DFT results

Task: estimate the DFT (PBEsol) result for SrPtSb-type BaPtAs.
Answer: logarithmic average phonon frequency ω_log with spin-orbit coupling 8.6 meV, London penetration depth λL in the clean limit, including SOC 64 nm, clean-limit coherence length with SOC 62 nm, relative width of the superconducting gap distribution on the Fermi surface (SOC included) 44 % and twice the first moment of the Eliashberg function α²F(ω) with SOC 102 meV²

Q: What does r2SCAN meta-GGA give for hexagonal Lu₅Ge₃ in P6₃/mcm?
A: The ΔEf is -0.87 eV per atom.
In the lab, Lu5Ge3 (P63/mcm) shows a formation enthalpy of -745 kJ/mol (give or take 0.023, at 298 K).

Q: What does the Wannier-Mott model (on r2SCAN's masses and permittivity) give for rhombohedral RbInO₂ in R3̄m?
A: The Wannier exciton Bohr radius aX is 7.3 Å and the exciton binding energy in the hydrogenic Wannier model is 0.264 eV.

Q: What does r2SCAN meta-GGA give for tetragonal K₂Be(CN₂)₂ in I4̄?
A: The average volume per atom is 16.3 A^3/atom.

Q: What does r2SCAN meta-GGA give for orthorhombic Ac₂TiO₅ in Pnma?
A: The magnetic moment per atom is 0.00 Bohr magnetons per atom.

Q: What does r2SCAN meta-GGA give for RbMgScF6 in F-43m?
A: The average volume per atom is 14.7 A^3/atom.

Task: estimate the r2SCAN, for the best-conducting or the mean polarisation result for D022 NbPd₃ in I4/mmm.
Answer: photon energy for an interband contribution of 1 to the imaginary permittivity (light polarized along the best-conducting direction or polarization-averaged) 0.30 eV

Task: estimate the r2SCAN, at 300 K with vibrations result for monoclinic NdCo₂B₂ in P2₁/c.
Answer: r2SCAN volume at room temperature including vibrational effects 12.59 A^3/atom
As measured, NdCo2B2 (P-1) has a volume of 12.69 Å³/atom (300 K, diffraction).

Task: estimate the r2SCAN meta-GGA result for orthorhombic RuOsB₄ in Pmm2.
Answer: magnetic moment per atom 0.00 Bohr magnetons per atom

Q: What does r2SCAN meta-GGA give for hexagonal LiZnIn in P6₃/mmc?
A: The energy width of the hyperbolic regime is 0.00 eV, the C*ab is 5, the L* is 86, the colour coordinate a* is 0.00, the CIELAB b* is -5 and the lowest of the three principal plasma energies is 6.11 eV.

Q: What does r2SCAN meta-GGA give for Pt3Ga in I4/mcm?
A: The ΔEf is -0.48 eV per atom.
In experiments on Pt3Ga (Pm-3m), the formation enthalpy is -0.428 eV/atom (powder, direct synthesis calorimetry at 1373 K).

Q: What does r2SCAN meta-GGA give for tetragonal Nb₄CoCu in P4/mcc?
A: The logarithmic moment ω_log of the Eliashberg spectral function at the r2SCAN level is 15.5 meV, the intrinsic London penetration depth calculated with r²SCAN is 86 nm, the superconducting coherence length in the clean limit is 17 nm, the superconducting gap variation over the Fermi surface (r2SCAN) is 32 % and the λep⟨(ħω)²⟩ with the r²SCAN functional is 297 meV².